Calculated properties

Q: What does r2SCAN+SOC give for HfN4Ta4Zr3 (space group I4mm, tetragonal)?
A: The V/N is 14.4 A^3/atom.

Q: What does HSE06 give for wurtz-stannite Ag2CdS4Si?
A: The V/N is 22.5 A^3/atom.

Q: What does MACE-MPA-0 (machine-learned potential) give for Rh3V (space group Pm-3m, cubic) (-1.5% uniaxial strain parallel to [111])?
A: The V/N is 13.8 A^3/atom.
When unstrained Rh3V (Pm-3m) is measured, the volume is 13.66 Å³/atom (diffraction).

Task: estimate the r²SCAN result for CdHg2MgSe4 (space group I-42m, tetragonal) (-1.6% uniaxial strain parallel to [100]).
Answer: V/N 28.4 A^3/atom

Q: What does MS-B86bl give for Zn3STe2 (space group P-3m1)?
A: The V/N is 20.9 A^3/atom.

Q: What does LDA give for InRuSc2 (space group P4/mmm, tetragonal) (at a pressure of 1 GPa)?
A: The V/N is 18.0 A^3/atom.
In the lab, InRuSc2 (P4/mmm) at ambient pressure shows a volume of 19.23 Å³/atom (293 K, diffraction).

Q: What does LDA give for A15 Nb3Pt?
A: The V/N is 16.5 A^3/atom.
In experiments on it, the volume is 17.16 Å³/atom (diffraction).

Task: estimate the LDA result for S2Se2SnTi (space group P-3m1, trigonal).
Answer: V/N 21.2 A^3/atom

Task: estimate the PBEsol result for rock-salt MgSe (+1.2% uniaxial strain parallel to [001]).
Answer: V/N 20.3 A^3/atom

Task: estimate the r²SCAN result for TiSi2-type Ge2Ti (biaxially strained by +0.5% in the (001) plane).
Answer: V/N 16.0 A^3/atom
Experimentally, unstrained Ge2Ti (Fddd) has a volume of 15.97 Å³/atom (diffraction).

Q: What does r2SCAN+D3(BJ) give for Tl2Ga2S3Te (space group P3m1) (at 1 GPa)?
A: The V/N is 26.0 A^3/atom.

Task: estimate the HSE06 result for AuCd2InSe4 (space group Cm, monoclinic).
Answer: V/N 28.5 A^3/atom

Q: What does PET-MAD-S 1.6 (machine-learned potential) give for Se3W (space group P21/c, monoclinic) (remark: doubtful)?
A: The V/N is 22.6 A^3/atom.

Q: What does SCAN+rVV10 give for OZn?
A: The V/N is 11.7 A^3/atom.
As measured, it has a volume of 11.90 Å³/atom (293 K, diffraction).

Task: estimate the PBEsol result for AgBaScSe3 (space group Cmcm, orthorhombic).
Answer: V/N 24.4 A^3/atom

Q: What does PET-OMat-S+D3(BJ) (machine-learned potential) give for Zn6S5Se (space group C222)?
A: The V/N is 20.0 A^3/atom.

Q: What does HSE06 give for LiO (space group P42/mnm, tetragonal) (at a pressure of 20 GPa)?
A: The V/N is 7.2 A^3/atom.
As measured, LiO (P63/mmc) at ambient pressure has a volume of 8.47 Å³/atom (diffraction).

Task: estimate the HSE06 result for As2In5N3 (space group R-3m, rhombohedral).
Answer: V/N 16.3 A^3/atom

Q: What does r2SCAN+SOC give for Cs4Sb2Zn (space group R-3m, rhombohedral)?
A: The V/N is 53.4 A^3/atom.

Task: estimate the PET-MAD-S 1.6 (machine-learned potential) result for CrV7 (space group I4/mmm, tetragonal) (biaxially strained by -1.5% in the (001) plane).
Answer: V/N 12.9 A^3/atom

Q: What does SevenNet-l3i5 (machine-learned potential) give for BaIrO6Si (space group P312, trigonal)?
A: The V/N is 14.2 A^3/atom.

Q: What does r2SCAN+SOC give for Al2As5BGaIn (space group Cm, monoclinic)?
A: The V/N is 21.8 A^3/atom.

Task: estimate the PET-OMat-S (machine-learned potential) result for BeS2Zn (space group P-4m2, tetragonal).
Answer: V/N 17.2 A^3/atom

Q: What does HSE12s give for hcp Au (space group P63/mmc, hexagonal) (+0.5% uniaxial strain parallel to [11-20])?
A: The V/N is 17.7 A^3/atom.
As measured, unstrained Au (P63/mmc) has a volume of 17.77 Å³/atom (diffraction).